Computed values

PW91 run on Ni3Ga2Sn2 in Cm, -1% uniaxial strain along [100] finished: density of states N(E) averaged over approximately E_F ± 0.2 eV = 0.480 states/eV per atom
DFT-LDA run on zinc-blende boron phosphide in F-43m finished: crystal density = 3.060 g/cc, mean NN distance = 1.946 Å, lattice constant a = 4.493 Å, B-site bond length averaged over the 4 nearest neighbours = 1.946 Å [expt.: density = 2.9 g/cm³ (sphalerite, low-temperature form), a = 4.538 Å]
r2SCAN meta-GGA run on simple cubic germanium finished: average volume per atom = 19.1 Å3/atom [expt.: Ge (Fd-3m): volume = 22.63 Å³/atom (298 K, diffraction)]
DFT (PBEsol) run on CsSnI2Br perovskite in P4/mmm, +0.75% uniaxial strain along [100] finished: c = 5.747 Å, crystal density = 4.398 g/cc, mean NN distance = 3.233 Å, shortest Br–X distance (X in the first shell) = 2.874 Å, largest Br–ligand distance in the first coordination shell = 2.874 Å, average Poisson strain = -0.074 %
r2SCAN meta-GGA run on Sc4AlN5 in C2/m (remark: without LO-TO splitting) finished: highest-frequency Γ mode without LO–TO splitting = 672 1/cm
PBE+D3(BJ) run on W2MoVS8 in Pmm2, -3% biaxial strain in the (010) plane, other dimensions held finished: density of states N(E) averaged over approximately E_F ± 0.4 eV = 0.246 states/eV per atom, strain energy = 29.71 meV/atom, direction-averaged in-plane stress σ_ip (positive for tension) = -9.623 GPa
DFT (PBEsol) run on Ge7C3 in Imm2 (remark: doubtful) finished: density of states N(E) averaged over approximately E_F ± 0.2 eV = 0.065 states/eV per atom
r2SCAN meta-GGA run on CrB-type CuZr, +1.5% biaxial strain in the (100) plane finished: lattice constant a = 3.182 Å, cell length b = 10.62 Å, c = 4.175 Å, crystal density = 7.287 g/cc, mean NN distance = 2.661 Å, shortest Cu–X distance (X in the first shell) = 2.559 Å [expt.: unstrained CuZr (amorphous, metallic glass): density = 7.33 g/cm³]